{"compound": "Pt8 Zr1", "space_group": "I4/mmm", "method": "DFT-r2SCAN", "lowest zone-center optical phonon frequency (negative if imaginary) [cm-1]": 89.23}
{"compound": "As1 Ga2 In2 N3", "space_group": "P3m1", "method": "OFR2", "calculated energy gap [eV]": 0.00}
{"compound": "VGa2F4", "space_group": "I4/mmm", "method": "MACE-MPA-0 (machine-learned potential)", "elastic stiffness c44 [GPa]": 14.20, "Hill-averaged Poisson ratio": 0.272, "polycrystalline P-wave velocity [km s⁻¹]": 4.792, "polycrystalline shear wave velocity [km s⁻¹]": 2.683, "Debye temperature from elastic constants [K]": 339.7}
{"compound": "Ca1 Cd1 Cu4", "space_group": "F-43m", "method": "PET-MAD-S 1.6 (machine-learned potential)", "remark": "without LO-TO splitting", "highest Γ-point phonon frequency [cm-1]": 243}
{"compound": "Si", "space_group": "Ia-3", "system": "biaxially strained by -1% in the (001) plane", "measured": "unstrained Si (Ia-3): volume = 18.26 Å³/atom (diffraction)", "method": "DFT-PBEsol", "atomic volume [Å³/atom]": 17.7}
{"compound": "Ag1 Ba2 Cu1", "space_group": "R3m", "method": "DFT-PBEsol", "atomic volume [Å³/atom]": 36.5}
{"compound": "Cu1 In2 Ti2 Zr1", "space_group": "I4/mmm", "method": "r²SCAN+SOC", "enthalpy of formation [eV atom⁻¹]": -0.22}
{"compound": "B2 V2 Zr1", "space_group": "I4/mmm", "method": "DFT-r2SCAN", "room-temperature resistivity [μΩ cm]": 11.8}
{"compound": "Ag2 C1 Sc2", "space_group": "R-3m", "method": "vdW-DF2", "remark": "doubtful: it includes the strain energy of another functional's geometry", "enthalpy of formation [eV atom⁻¹]": -0.40}
{"compound": "Ag1 In4 Ni1", "space_group": "P4/mmm", "method": "DFT-HSE06", "remark": "without LO-TO splitting", "highest Γ-point phonon frequency [cm-1]": 184}
{"compound": "Nb5Mo3", "space_group": "P4/mmm", "method": "vdW-DF3-opt1", "atomic volume [Å³/atom]": 16.7}
{"compound": "Ir1 Rh1 W2", "space_group": "Cmmm", "method": "DFT-PBEsol", "remark": "doubtful", "mean Fermi velocity ⟨vF⟩ [10⁵ m/s]": 6.775}
{"compound": "Pd2 Si1", "space_group": "R-3m", "measured": "Pd2 Si1 (P-62m): Debye temperature = 337 K (calorimetric, low-temperature specific heat)", "method": "MACE-MPA-0 (machine-learned potential)", "Debye temperature from elastic constants [K]": 319.5}
{"compound": "Cs2RbRhF6", "space_group": "R-3", "method": "DFT-r2SCAN", "remark": "doubtful", "elastic stiffness c44 [GPa]": 26.07, "maximum zone-centre vibrational frequency of the computational cell [cm-1]": 541.8, "mixing enthalpy with respect to R-3 Cs3RhF6 and R-3 Rb3RhF6 [meV atom⁻¹]": -28.90, "Hill-averaged Poisson ratio": 0.322, "polycrystalline P-wave velocity [km s⁻¹]": 3.533, "polycrystalline shear wave velocity [km s⁻¹]": 1.809}
{"compound": "As1 O5 Ta1", "space_group": "P4/nmm", "method": "DFT-HSE06", "calculated energy gap [eV]": 5.44}
{"compound": "cubic AlAs", "system": "shear strain of +1.2% between the [001] and [110] directions", "method": "DFT-r2SCAN", "average nearest-neighbor distance [Å]": 2.452, "shortest Al–neighbor distance in the first coordination shell [Å]": 2.452, "longest Al–X distance (X = first-shell neighbor) [Å]": 2.464}
{"compound": "Ir5Co", "space_group": "P4/mmm", "method": "optB88-vdW", "density of electronic states g(E) within roughly 0.4 eV on either side of the Fermi level [states/eV per atom]": 1.069, "maximum atom-resolved spin moment [μ_B]": 1.089}
{"compound": "Ag1 Sn1 Sr1", "space_group": "P6_3/mmc", "method": "MACE-MPA-0 (machine-learned potential)", "elastic stiffness c44 [GPa]": 22.85, "Hill-averaged Poisson ratio": 0.246, "polycrystalline P-wave velocity [km s⁻¹]": 3.112, "polycrystalline shear wave velocity [km s⁻¹]": 1.805, "Debye temperature from elastic constants [K]": 194.6}
{"compound": "Al1 F6 Y1", "space_group": "Fm-3m", "method": "DFT-PBEsol", "Hill-averaged Poisson ratio": 0.308, "polycrystalline P-wave velocity [km s⁻¹]": 7.125, "polycrystalline shear wave velocity [km s⁻¹]": 3.751, "Debye temperature from elastic constants [K]": 499.0}
{"compound": "TiVCo2As2", "space_group": "P-4m2", "method": "DFT-PBEsol", "atomic volume [Å³/atom]": 13.9}
{"compound": "N2 Ta1 Zn1", "space_group": "I4_1/amd", "system": "in the MgTaN2 lattice", "method": "DFT-r2SCAN", "average nearest-neighbor distance [Å]": 2.144, "average distance from the Zn site to its 6 nearest neighbors [Å]": 2.163}
{"compound": "SrCo2Sn2", "space_group": "I4/mmm", "method": "BEEF-vdW", "enthalpy of formation [eV atom⁻¹]": -0.15}
{"compound": "TiNbC2", "space_group": "P-6m2", "method": "DFT-HSE06", "remark": "without LO-TO splitting", "highest Γ-point phonon frequency [cm-1]": 677}
{"compound": "F4 K2 O1 S1 Te1", "space_group": "Cm", "method": "DFT-HSE06", "remark": "doubtful: it includes the strain energy of another functional's geometry", "enthalpy of formation [eV atom⁻¹]": -1.89}